{"compound": "In2GaN3", "space_group": "No. 164", "method": "WC", "calculated direct band gap [eV]": 0.615}
{"compound": "Na3As-type Na3P", "method": "GGA-PBEsol", "ρ [g cm⁻³]": 1.800, "average nearest-neighbor distance ⟨d_NN⟩ [Å]": 2.869, "unit-cell parameter a [Å]": 4.926, "unit-cell edge length c [Å]": 8.774, "average distance from the Na site to the atoms in its nearest-neighbour shell [Å]": 3.134, "lab value": "density 1.74 g/cm³ (hexagonal, calculated density), a = 4.99, c = 8.82 Å (DO18)"}
{"compound": "NaNO2", "space_group": "No. 44", "system": "-0.5% (010) biaxial strain", "method": "r²SCAN", "effective mass of electrons [m_e]": 2.61}
{"compound": "TiSiC2", "space_group": "No. 156", "method": "HSE", "calculated band-gap energy [eV]": 1.7}
{"compound": "BAl2PAs2", "space_group": "No. 156", "method": "PET-OMat-S (machine-learned potential)", "remark": "without LO-TO splitting", "maximum zone-center phonon frequency (no LO-TO splitting) [cm-1]": 626}
{"compound": "zinc-blende BeSe", "system": "P = 12 GPa", "method": "LDA", "Hill-averaged shear modulus G_H [GPa]": 63.63, "polycrystalline Young's modulus (Hill) [GPa]": 163.7, "elastic tensor component C11 [GPa]": 185.0, "elastic tensor component C12 [GPa]": 99.10, "elastic tensor component C44 [GPa]": 82.80}
{"compound": "2H-SnS2", "system": "-2% (0001) biaxial strain", "method": "r2SCAN+D3(BJ)", "harmonic mean of the directional hole effective masses [m_e]": 0.556, "E(ε) − E(0) [meV per atom]": 10.04, "average of the two in-plane principal stresses (tension taken as positive) [GPa]": -3.612}
{"compound": "B1 LiCl", "system": "+1.5% (110) biaxial strain", "method": "PET-MAD-S 1.6 (machine-learned potential)", "atomic volume [Å³/atom]": 17, "lab value": "unstrained LiCl (Fm-3m): volume 17.00 Å³/atom (diffraction)"}
{"compound": "RbBr", "space_group": "Fm-3m", "system": "on the lattice of RbCl", "method": "PBE0@PBE", "calculated band-gap energy [eV]": 6.6, "lab value": "unstrained RbBr (NaCl structure, Fm-3m): band gap 7.2 eV"}
{"compound": "wurtzite BeO", "space_group": "P63mc", "method": "GGA-PBE", "harmonic mean of the directional hole effective masses [m_e]": 0.904}
{"compound": "rutile-type OsO2", "system": "P = 5 GPa", "method": "PET-OMAD-S (machine-learned potential)", "Hill-averaged shear modulus G_H [GPa]": 76.82, "polycrystalline Young's modulus (Hill) [GPa]": 212.7, "elastic tensor component C11 [GPa]": 321.1, "elastic tensor component C12 [GPa]": 304.3, "elastic tensor component C13 [GPa]": 232.8, "elastic tensor component C33 [GPa]": 655.0}
{"compound": "L12 NbRh3", "method": "GGA-PBEsol", "elastic tensor component C44 [GPa]": 202.7, "Hill-averaged Poisson ratio": 0.256, "longitudinal sound velocity v_l (polycrystalline) [km s⁻¹]": 6.556, "polycrystalline transverse sound velocity [km s⁻¹]": 3.754, "Debye temperature derived from elastic moduli [K]": 512.8}
{"compound": "ordered Cd0.5Zn0.5S", "space_group": "No. 115", "system": "+2.4% (001) biaxial strain", "method": "PBE+D3(BJ)", "remark": "without LO-TO splitting", "maximum zone-center phonon frequency (no LO-TO splitting) [cm-1]": 298}
{"compound": "Ir3Rh", "space_group": "Pm-3m", "method": "PET-OMAD-S (machine-learned potential)", "ΔE_f [eV atom⁻¹]": 0.0}
{"compound": "ordered Mg0.5Zn0.5Se", "space_group": "No. 156", "system": "+1% (0001) biaxial strain", "method": "GGA-PBEsol", "remark": "without LO-TO splitting", "maximum zone-center phonon frequency (no LO-TO splitting) [cm-1]": 288}
{"compound": "Li2RhGa", "space_group": "No. 216", "method": "SCAN", "near-Fermi-level density of states (DOS, window half-width ≈ 0.2 eV) [states/eV per atom]": 0.307, "Fermi-surface average of v_F [10⁵ m/s]": 8.317}
{"compound": "RbI", "space_group": "No. 221", "system": "lattice parameters set to CsI values", "method": "SCAN", "calculated direct band gap [eV]": 3.990, "lab value": "unstrained RbI (rocksalt, Fm-3m): band gap 6.1 eV"}
{"compound": "AgAlS2", "space_group": "No. 156", "system": "uniaxial strain ∥ [0001]: +0.75%", "method": "MACE-MPA-0 (machine-learned potential)", "atomic volume [Å³/atom]": 19, "lab value": "unstrained AgAlS2 (P3m1): volume 18.14 Å³/atom (diffraction)"}
{"compound": "B2 MgAg", "space_group": "No. 221", "system": "P = 5 GPa", "method": "GGA-PBEsol", "near-Fermi-level density of states (DOS, window half-width ≈ 0.2 eV) [states/eV per atom]": 0.266, "Fermi-surface average of v_F [10⁵ m/s]": 12.83, "Hill-averaged shear modulus G_H [GPa]": 38.01, "polycrystalline Young's modulus (Hill) [GPa]": 100.7, "elastic tensor component C11 [GPa]": 116.5, "elastic tensor component C12 [GPa]": 84.78, "lab value": "MgAg (B2, Pm-3m) at ambient pressure: C11 84 GPa (single crystal, 298 K); MgAg (beta', Pm-3m) at ambient pressure: C12 57.65 GPa (single crystal, 200 K)"}
{"compound": "CoRhAl3", "space_group": "P3m1", "method": "r²SCAN", "remark": "without LO-TO splitting", "maximum zone-center phonon frequency (no LO-TO splitting) [cm-1]": 385}
{"compound": "zinc-blende AlAs", "space_group": "F-43m", "method": "GW (G0W0 from PBEsol)", "calculated direct band gap [eV]": 2.901, "lab value": "smallest direct gap 3.14 eV (zincblende, 300 K, transmission)"}
{"compound": "Al2BAs3", "space_group": "No. 119", "system": "-1% (110) biaxial strain", "method": "GGA-PBEsol", "lowest zone-center optical phonon frequency (negative if imaginary) [cm-1]": 77.54, "lattice thermal conductivity (κ_xx + κ_yy + κ_zz)/3 at 300 K [W/(m·K)]": 37.88, "κ_L (⊥ c, 300 K) [W/(m·K)]": 44.52, "average lattice thermal conductivity of the isotopically pure crystal at 300 K [W/(m·K)]": 38.26}
{"compound": "rock-salt LaTe", "space_group": "No. 225", "system": "-4.5% (111) biaxial strain", "method": "MACE-MPA-0 (machine-learned potential)", "E(ε) − E(0) [meV per atom]": 20.96, "average of the two in-plane principal stresses (tension taken as positive) [GPa]": -2.141}
{"compound": "CuIr", "space_group": "No. 123", "method": "GGA-PBEsol", "near-Fermi-level density of states (DOS, window half-width ≈ 0.2 eV) [states/eV per atom]": 1.517, "Hill-averaged shear modulus G_H [GPa]": 81.36, "polycrystalline Young's modulus (Hill) [GPa]": 221.0, "elastic tensor component C12 [GPa]": 209.4, "elastic tensor component C13 [GPa]": 226.2, "elastic tensor component C33 [GPa]": 267.1}
{"compound": "Pt2Ga3", "space_group": "P-3m1", "method": "GGA-PBEsol", "ρ_ph(300 K) in the ab plane [μΩ cm]": 12.91, "c-axis electron-phonon resistivity at 300 K [μΩ cm]": 26.09, "total EPC strength λ": 0.359, "mean free path of electrons at 300 K [nm]": 11.68}
{"compound": "periclase (MgO)", "system": "-1.2% (111) biaxial strain", "method": "GGA-PBEsol", "bulk modulus B [GPa]": 171, "lab value": "unstrained MgO (halite, Fm-3m): bulk modulus 162 GPa"}
{"compound": "rock-salt MgS", "space_group": "No. 225", "system": "uniaxial strain ∥ [110]: -1.5%", "method": "GGA-PBEsol", "longitudinal sound velocity v_l (polycrystalline) [km s⁻¹]": 7.578, "polycrystalline transverse sound velocity [km s⁻¹]": 4.549, "Debye temperature derived from elastic moduli [K]": 580.0}
{"compound": "CsCl-type CsI", "space_group": "No. 221", "method": "r²SCAN", "effective mass of electrons [m_e]": 0.30, "lab value": "electron mass 0.96 m_e (CsCl type, polaron mass)"}
{"compound": "CdCl2-type CdBr2", "method": "SCAN", "calculated band-gap energy [eV]": 3.3, "lab value": "band gap 4.47 eV"}
{"compound": "YScAlN3", "space_group": "No. 156", "system": "-1% (0001) biaxial strain", "method": "GGA-PBEsol", "unit-cell parameter a [Å]": 3.148, "unit-cell edge length c [Å]": 7.736, "ρ [g cm⁻³]": 5.074, "average nearest-neighbor distance ⟨d_NN⟩ [Å]": 2.197, "shortest N nearest-neighbour distance [Å]": 2.127, "distance from nitrogen to the furthest atom in its first coordination sphere [Å]": 2.333}
{"compound": "Pt2Si", "space_group": "No. 139", "system": "P = 3 GPa", "method": "r²SCAN", "near-Fermi-level density of states (DOS, window half-width ≈ 0.2 eV) [states/eV per atom]": 0.234, "Fermi-surface average of v_F [10⁵ m/s]": 11.15}
{"compound": "Sc3RhAu2", "space_group": "P-3m1", "method": "BLYP", "near-Fermi-level density of states (DOS, window half-width ≈ 0.4 eV) [states/eV per atom]": 0.707}